| Crystal | Space group | Case | Theory | Remark | Average volume per atom [Å3/atom] | observed |
|---|---|---|---|---|---|---|
| Sc$_{2}$Zr$_{3}$Co$_{2}$ | #12 | at 6 GPa | HSE06 | - | 19 | - |
| Ta2Sn | I4/mmm | - | AM05 | - | 19 | - |
| Rb3NbO4 | I-42m | - | r²SCAN | - | 24 | - |
| chloranil (C$_{6}$Cl$_{4}$O$_{2}$) | - | +4.5% biaxial strain parallel to (001) | CHGNet 0.3.0+D3(BJ) (machine-learned potential) | doubtful: it relaxed to a cell whose proportions differ from the given one's by over 8% | 17 | unstrained C6Cl4O2 (P21/c): volume = 16.71 Å³/atom (123 K, diffraction) |
| beta-USi2 | P6/mmm | +3% biaxial strain in the (10-10) plane | LDA | - | 18 | unstrained USi2 (P6/mmm): volume = 20.08 Å³/atom (diffraction) |
| ordered SrTe$_{0.25}$Se$_{0.75}$ | #123 | - | PET-MAD-S 1.6+D3(BJ) (machine-learned potential) | - | 32 | - |
| CuGaCl$_{4}$ | #82 | - | r²SCAN | - | 25 | CuGaCl4 (P-42c): volume = 24.90 Å³/atom (288 K, diffraction) |
| MnCo$_{2}$Ni$_{5}$ | #65 | - | MACE-MPA-0 (machine-learned potential) | - | 11 | - |
| C6H12N4O8Ge | P-1 | - | rVV10 | doubtful | 10 | - |
| wurtzite-derived Mg$_{2}$PN$_{3}$ | - | -1.2% axial strain in the [010] direction | PBEsol | - | 11 | unstrained Mg2PN3 (Cmc21): volume = 10.87 Å³/atom (diffraction) |
| SnBr$_{3}$ | #148 | - | r2SCAN+D3(BJ) | - | 39 | - |
| ruthenium tetraoxide | #15 | +1% biaxial strain parallel to (001) | rev-vdW-DF2 | - | 16 | - |
| Ta$_{4}$Cr$_{3}$ | #139 | - | PBEsol | - | 15 | - |
| GaSc7N8 | R-3m | - | SevenNet-0 (machine-learned potential) | - | 11 | - |
| CaIrO3-type magnesium metagermanate | - | -2% biaxial strain parallel to (100) | PET-OMAD-S (machine-learned potential) | - | 9 | unstrained MgGeO3 (C2/c): volume = 10.88 Å³/atom (293 K, diffraction) |
| FePt$_{4}$Zn | #123 | -4.5% biaxial strain parallel to (001) | r²SCAN | - | 14 | - |